Calculated properties

[HSE06+D3(BJ)] FO2Sb (Cc) (remark: without LO-TO splitting): highest-frequency Γ mode without LO–TO splitting = 931 1/cm
[MACE-MPA-0 (machine-learned potential)] Mg2Hg3O5 (I4/mmm) (remark: without LO-TO splitting): highest-frequency Γ mode without LO–TO splitting = 466 1/cm
[PET-OMat-S (machine-learned potential)] Sc2AlGaN4 (R3m) (remark: without LO-TO splitting): highest-frequency Γ mode without LO–TO splitting = 696 1/cm
[r2SCAN] Bi2Fe (Pnnm) (remark: without LO-TO splitting): highest-frequency Γ mode without LO–TO splitting = 207 1/cm
[PBEsol] AlN4Sc3 (Pmmn) (remark: without LO-TO splitting): highest-frequency Γ mode without LO–TO splitting = 711 1/cm
[r2SCAN] AsNbSbTa (Pc) (remark: without LO-TO splitting): highest-frequency Γ mode without LO–TO splitting = 283 1/cm
[PBEsol] Au2GeSb (R-3m) (remark: without LO-TO splitting): highest-frequency Γ mode without LO–TO splitting = 144 1/cm
[LDA] KN3 (R-3m) (remark: without LO-TO splitting): highest-frequency Γ mode without LO–TO splitting = 2177 1/cm; vs expt.: KN3 (I4/mcm): highest zone-centre phonon 2002 cm⁻¹ (infrared)